First-principles data

crystal, space group, lab value, functional, atomic volume [A^3/atom]
indium sesquitelluride, Imm2, In2Te3 (F-43m): volume = 35.18 Å³/atom (diffraction), LAK, 39.8
Bi7O5F11, C2, "volume = 14.85 Å³/atom (293 K, diffraction)", HSE06+D3, 14.5
ZrCuRbS3, Cmcm, -, GGA-PBEsol, 21.9
orthorhombic calcium dichloride, Pnnm, volume = 28.09 Å³/atom (diffraction), r2SCAN+rVV10, 27.4
Nd2Ti2O7, P21, "volume = 12.26 Å³/atom (293 K, diffraction)", revPBE, 13.0
DyNiSb, F-43m, volume = 20.92 Å³/atom (diffraction), LDA, 19.8
iron(II) pyroborate, P-1, -, GGA-PBEsol, 9.4
elemental rubidium, Im-3m, "volume = 88.37 Å³/atom (77 K, diffraction)", rVV10, 81.8
AuTeI, P2_1/c, volume = 32.36 Å³/atom (diffraction), HSE06+D3, 30.3
rock-salt sodium fluoride, Fm-3m, "volume = 12.49 Å³/atom (341 K, diffraction)", HSE, 12.5
ilmenite sodium metabismuthate, -, volume = 14.31 Å³/atom (diffraction), r2SCANh, 14.2
Ba2YTaO6, Fm-3m, -, HSEsol, 14.7